{"formula": "K₂Mn₄O₉", "sg": "#84", "xc": "PBE+U", "volume [Å^3/atom]": 15.9}
{"formula": "ZrNb₃Si₄", "sg": "#6", "case": "at 2 GPa", "xc": "LDA", "volume [Å^3/atom]": 15.2}
{"formula": "Ba₂Zr₆BCl₁₇", "sg": "#87", "case": "+2.4% biaxial strain in the (110) plane", "xc": "PET-MAD-S 1.6 (machine-learned potential)", "volume [Å^3/atom]": 26.9, "observed": "unstrained Ba2Zr6BCl17 (I4/m): volume = 25.01 Å³/atom (diffraction)"}
{"formula": "In₄GaAlP₆", "sg": "#8", "xc": "r2SCAN+D3(BJ)", "volume [Å^3/atom]": 23.5}
{"formula": "Mo₄STe₇", "sg": "#6", "xc": "rev-vdW-DF2", "volume [Å^3/atom]": 24.5}
{"formula": "SrAl₂SnO₆", "sg": "#155", "xc": "SevenNet-0 (machine-learned potential)", "volume [Å^3/atom]": 10.7}
{"formula": "silica (SiO₂)", "sg": "#56", "case": "+0.8% biaxial strain in the (100) plane", "xc": "MACE-MPA-0 (machine-learned potential)", "volume [Å^3/atom]": 14.1, "observed": "unstrained SiO2 (P3221): volume = 12.54 Å³/atom (diffraction)"}
{"formula": "PdNiSi2", "sg": "P21/m", "case": "+1% biaxial strain in the (001) plane", "xc": "MACE-MPA-0 (machine-learned potential)", "volume [Å^3/atom]": 13.5}
{"formula": "MnCo₂Ge", "sg": "#225", "xc": "PBEsol", "volume [Å^3/atom]": 11.3}
{"formula": "LaTiO₂Te", "sg": "#123", "xc": "SevenNet-l3i5 (machine-learned potential)", "volume [Å^3/atom]": 18.9}
{"formula": "BeZn₂Se₃", "sg": "#71", "xc": "LDA", "volume [Å^3/atom]": 17.0}
{"formula": "3R graphite (carbon)", "case": "-1% biaxial strain in the (0001) plane", "xc": "r2SCAN+rVV10", "volume [Å^3/atom]": 8.5, "observed": "unstrained C (R-3m): volume = 8.74 Å³/atom (diffraction)"}
{"formula": "AgCuIn2", "sg": "Pmmm", "xc": "r2SCAN", "volume [Å^3/atom]": 18.8}
{"formula": "WNb3", "sg": "P4/mmm", "case": "-0.8% biaxial strain in the (100) plane", "xc": "PW91", "volume [Å^3/atom]": 17.6}
{"formula": "copper(II) selenide (CuSe)", "sg": "#131", "xc": "r2SCAN", "volume [Å^3/atom]": 20.9, "observed": "CuSe (P63/mmc): volume = 19.31 Å³/atom (diffraction)"}
{"formula": "Al₄HfZrC₅", "sg": "#160", "xc": "SevenNet-l3i5 (machine-learned potential)", "volume [Å^3/atom]": 12.1}